AlScMg4Ag2S8 [Cmmm] / r²SCAN / bulk modulus: 83 GPa
tetragonal CrB [I41/amd] / GGA-PBEsol / bulk modulus: 323 GPa; vs lab value: CrB (Cmcm): bulk modulus = 269 GPa (powder, X-ray diffraction under hydrostatic compression)
TaLiO2 [R3m] / r²SCAN / bulk modulus: 171 GPa
NiFeB2 [Pmn21] / r²SCAN / bulk modulus: 246 GPa
alpha-AgGaO2 [R-3m] / r²SCAN / bulk modulus: 160 GPa; vs lab value: bulk modulus = 169 GPa (3-layer polytype, powder, synchrotron XRD to 9.7 GPa)
PdNiCs4SbP3 [P21/m] / r²SCAN / bulk modulus: 19 GPa
RhB [P-6m2] / r²SCAN / bulk modulus: 284 GPa
Sr3InB3O9 [R-3] / r²SCAN / bulk modulus: 89 GPa
Al2CdO4 [Pnma] / r²SCAN / bulk modulus: 219 GPa
LaBN2 [P21] / r2SCAN+rVV10 / bulk modulus: 127 GPa
InRhVLi [F-43m] / r²SCAN / bulk modulus: 142 GPa
MoRbSbO6 [P41] / r²SCAN / bulk modulus: 98 GPa
Bi(IO3)(SO4) [P21/c] / r2SCAN+rVV10 / bulk modulus: 58 GPa
Co3Cm5NbO13 [P21] / r2SCAN+U / bulk modulus: 152 GPa
CdZn2Se2Br2 [P-4m2] / r²SCAN / bulk modulus: 17 GPa
GaInAg [Fmmm] / r²SCAN / bulk modulus: 65 GPa